First-principles data

| Crystal | Symmetry | Case | Theory | Volume [Å³/atom] | expt. |
|---|---|---|---|---|---|
| Cd2Hg4S3Se3 | P3m1 | +2.4% biaxial strain in the (0001) plane | Stillinger-Weber (force field) | 27.2 | - |
| TmMn$_{2}$Ge$_{2}$ | I4/mmm | - | GGA-PBEsol | 16.1 | - |
| TlCoF$_{6}$ | R$\bar{3}$ | - | r²SCAN | 13.3 | - |
| W2Ru5 | R-3m | +2.4% biaxial strain in the (0001) plane | HSE | 14.5 | - |
| KSbF6 | Fm-3m | +1% uniaxial strain along [001] | PET-MAD-S 1.6+D3(BJ) (machine-learned potential) | 22.8 | - |
| TiFe$_{3}$In$_{2}$ | P4/mmm | - | GGA-PBEsol | 14.4 | - |
| Ag3Mn3VS8 | R-3m | +1.5% biaxial strain in the (0001) plane | SevenNet-l3i5 (machine-learned potential) | 19.0 | - |
| NbMn$_{2}$Te$_{6}$ | C2/m | biaxial ε$_{∥}$ = +1.6%, (010) plane | rVV10 | 27.4 | - |
| Co$_{4}$CuIn | F$\bar{4}$3m | - | r²SCAN | 12.9 | - |
| L12 TiPd$_{3}$ | Pm$\bar{3}$m | biaxial ε$_{∥}$ = -3%, (111) plane | SCAN | 14.0 | unstrained TiPd3 (Pm-3m): volume = 13.94 Å³/atom (diffraction) |
| orthorhombic AgCNS | - | +1% [001] uniaxial strain | GGA-PBEsol | 19.7 | unstrained AgCNS (Pnnm): volume = 20.16 Å³/atom (diffraction) |
| Ta$_{5}$W$_{4}$Al | P4/mmm | - | r2SCAN+D3(BJ)-ATM | 16.7 | - |
| Ru$_{2}$As$_{2}$TeSe | P$\bar{1}$ | - | r²SCAN | 18.9 | - |
| Pd2SbTe3 | P-3m1 | - | GGA-PBEsol | 23.7 | - |
| Cs3Cl2Br | P-6m2 | +0.8% uniaxial strain along [0001] | PET-OMat-S (machine-learned potential) | 46.3 | - |
| Sc2V3Fe | P63/mmc | - | GGA-PBEsol | 15.2 | - |
| W4S3Se5 | Pm | - | rev-vdW-DF2 | 19.6 | - |
| Mg$_{4}$TiSnO$_{8}$ | P$\bar{1}$ | biaxial ε$_{∥}$ = -0.5%, (001) plane | r²SCAN | 12.0 | - |
| ZrMnIr | Imma | - | MACE-MPA-0 (machine-learned potential) | 16.1 | - |
| In$_{2}$Ga$_{3}$Al$_{2}$P$_{7}$ | R3m | - | GGA-PBEsol | 21.6 | - |
| IrCoAl$_{2}$ | P4/mmm | biaxial ε$_{∥}$ = +3%, (001) plane | MS1 | 12.9 | - |
| Ba$_{3}$SiS$_{4}$O | R3m | at p = 1.5 GPa | GGA-PBEsol | 26.4 | - |
| elpasolite caesium silver bismuth chloride | - | - | HSE | 32.3 | volume = 31.43 Å³/atom (293 K, diffraction) |
| Cs$_{2}$RbAsF$_{6}$ | Fm$\bar{3}$m | - | MS-PBEl | 22.6 | - |
| W$_{8}$SiC$_{3}$ | R$\bar{3}$m | - | r²SCAN | 13.4 | - |
| Au$_{3}$PSSe$_{3}$ | Cm | - | r²SCAN | 23.8 | - |
| VFeCoNi | Pmmm | - | SevenNet-l3i5 (machine-learned potential) | 11.2 | - |
| Au9In3Bi2Sb | R3 | at 8 GPa | GGA-PBEsol | 20.6 | - |
| La$_{2}$Pd$_{4}$In$_{3}$Si | P$\bar{4}$m2 | - | r²SCAN | 21.8 | - |
| Sn$_{3}$SeTe$_{2}$ | P$\bar{3}$m1 | - | PET-OMat-S (machine-learned potential) | 31.1 | - |
| Bi$_{2}$RuFeO$_{6}$ | P4/mmm | at p = 5 GPa | r²SCAN | 11.9 | - |
| CaAl$_{2}$P$_{2}$ | P6$_{3}$/mmc | - | r2SCAN+D3(BJ) | 21.0 | - |